SnNaF2Br [P21/m, no. 11] was studied in PBEsol, where its a-axis lattice constant equals 6.562 Å, its cell length b equals 4.045 Å, its length of lattice vector c equals 7.876 Å, its ρ equals 4.219 g/cm^3, its mean NN distance equals 2.371 Å and its β (conventional cell) equals 102.1 °. CaAgBi [P63mc] was studied in r²SCAN, where its a-axis lattice constant equals 4.850 Å, its length of lattice vector c equals 7.834 Å, its ρ equals 7.426 g/cm^3, its mean NN distance equals 2.989 Å and its closest atom–atom distance equals 2.913 Å. When CaAgBi (P63mc) is measured, a = 4.802, c = 7.826 Å (powder XRD). the barium zinc nitride Ba2ZnN2 [I4/mmm, no. 139] was studied in r²SCAN, where its a-axis lattice constant equals 4.171 Å and its length of lattice vector c equals 12.94 Å. In experiments on Ba2ZnN2 (I4/mmm), a = 4.152, c = 13.055 Å (diffraction). Sn substituting for Al in Sr3TiAl2O9 [P-3m1] (1 in 6) was studied in r²SCAN, where its a-axis lattice constant equals 5.465 Å, its length of lattice vector c equals 6.699 Å, its mean dopant–neighbour distance over the 6 closest atoms equals 2.013 Å and its ΔV_atom/V_atom equals 2.506 %. the silver indium selenide AgInSe2 [R-3m, no. 166] was studied in PBEsol, where its a-axis lattice constant equals 3.940 Å and its length of lattice vector c equals 19.33 Å. As measured, it has a = 3.947, c = 19.884 Å (α-NaFeO2 type, 300 K, high-pressure phase, metastable at 1 bar). A Fe dopant on a Mn site (Fe(Mn)) in Ge2MnSe4 [R-3m, no. 166] (site fraction 1/4) was studied in r²SCAN+rVV10, where its a-axis lattice constant equals 3.699 Å, its length of lattice vector c equals 38.63 Å, its mean dopant–neighbour distance over the 6 closest atoms equals 2.551 Å and its ΔV_atom/V_atom equals -0.486 %. Au2Sn2Sb [Cmc21] was studied in r²SCAN, where its a-axis lattice constant equals 4.364 Å, its cell length b equals 13.00 Å, its length of lattice vector c equals 9.472 Å, its ρ equals 9.307 g/cm^3, its mean NN distance equals 2.756 Å and its closest atom–atom distance equals 2.744 Å. SrHOI [P63mc] was studied in HSE06, where its a-axis lattice constant equals 4.275 Å, its length of lattice vector c equals 11.58 Å, its ρ equals 4.195 g/cm^3, its mean NN distance equals 1.899 Å and its closest atom–atom distance equals 0.966 Å.